compound & symmetry & case & theory & remark & result & experimental value \\
\hline
MgPbSn$_{2}$Te$_{4}$ & P2/m & ε$_{biax}$ = +4.5% in the (001) plane & PBEsol & without LO-TO splitting & top optical phonon 153 cm⁻¹ & - \\
Ni$_{5}$AuSn$_{6}$ & R$\bar{3}$ & - & OFR2 & - & density of states within about 0.4 eV of the Fermi level 0.482 states/eV per atom & - \\
CuHg$_{2}$AlTe$_{4}$ & Cm & - & r2SCAN & without LO-TO splitting & top optical phonon 307 cm⁻¹ & - \\
Ga2Al2PSb3 & P3m1 & - & r2SCAN & - & lowest optical phonon at the zone centre (negative if imaginary) 41.20 cm⁻¹; mean lattice thermal conductivity at 300 K 21.13 W/(m K); lattice thermal conductivity across the c axis at 300 K 24.70 W/(m K); mean lattice thermal conductivity at 300 K with a single isotope of each element 21.53 W/(m K) & - \\
alpha-GeTe & R3m & - & PET-OMAD-S (machine-learned potential) & - & volume 26.1 Å³ per atom & GeTe (Fm-3m): volume = 26.81 Å³/atom (diffraction) \\
h-ZrRuP & - & - & PET-OMat-S (machine-learned potential) & - & volume 15.3 Å³ per atom & - \\
AuCu$_{3}$ & R$\bar{3}$m & - & WC & - & density of states within about 0.4 eV of the Fermi level 0.266 states/eV per atom & - \\
In3GaNSb3 & R3m & - & PBEsol & - & bulk modulus 50 GPa & - \\
Hf$_{2}$TiS$_{2}$Se$_{4}$ & P$\bar{3}$m1 & - & rVV10 & - & density of states within about 0.2 eV of the Fermi level 0.221 states/eV per atom; shear modulus (Hill average) 23.21 GPa; Young's modulus (Hill average) 57.67 GPa; elastic constant C11 112.8 GPa; elastic constant C12 25.20 GPa; elastic constant C13 13.10 GPa & - \\
GaAl$_{4}$N$_{5}$ & Imm2 & - & PBEsol & - & transverse speed of sound in a polycrystal 5.475 km/s; elastic Debye temperature 822.9 K & - \\
MgCu$_{2}$GeTe$_{4}$ & I$\bar{4}$2m & - & PBEsol & - & energy of formation -0.23 eV per atom & - \\
TaRh2 & Cmcm & - & r2SCAN & - & longest distance from Ta to its first shell of neighbours 3.070 Å & - \\